Simulation summary

According to PBE, Tl2MnCoBr6 (space group P-3m1) has a net magnetic moment of 0.78 μB per atom.
According to PBEsol, MgFeAu (space group Amm2) (at 5 GPa) has a net magnetic moment of 0.85 μB per atom.
At the HSE06 level, V2WTiO8 (space group Pm) shows a net magnetic moment of 0.25 μB per atom.
According to PBE, WVS4 (space group P-6m2) has a net magnetic moment of 0.13 μB per atom.
According to PBEsol, La2TiFeO6 (space group R-3) (-1% biaxial strain in the (0001) plane) has a net magnetic moment of 0.40 μB per atom.
According to rev-vdW-DF2, FeNbSe4 (space group P2/m) has a net magnetic moment of 0.13 μB per atom.
At the PBE level, Fe2CuAl (space group Pmmm) shows a net magnetic moment of 1.08 μB per atom. When Fe2CuAl (F-43m) is measured, the saturation moment per atom is 0.825 μB (polycrystal, 5 K, SQUID magnetometry at 5 T).
At the PBE level, Y4Fe9Ge2Si3 (space group R-3m) shows a net magnetic moment of 0.23 μB per atom.
According to PBEsol, bcc Fe (space group Im-3m) has a net magnetic moment of 2.19 μB per atom. In the lab, Fe (Im-3m) shows a saturation moment per atom of 2.22 μB (bulk).
At the TPSS level, PdNi3 (space group Pmmm) shows a net magnetic moment of 0.57 μB per atom. In the lab, Ni0.75Pd0.25 (alloy, Fm-3m) shows a saturation moment per atom of 0.59 μB.
According to PBE+U, LiFeS2O8 (space group P2_1) has a net magnetic moment of 0.00 μB per atom.
At the PBE level, LaMn2Ge2 (space group I4/mmm) (-3% biaxial strain in the (001) plane) shows a net magnetic moment of 0.82 μB per atom. In the lab, unstrained LaMn2Ge2 (I4/mmm) shows a saturation moment per atom of 0.62 μB (single crystal, 0 K, magnetization).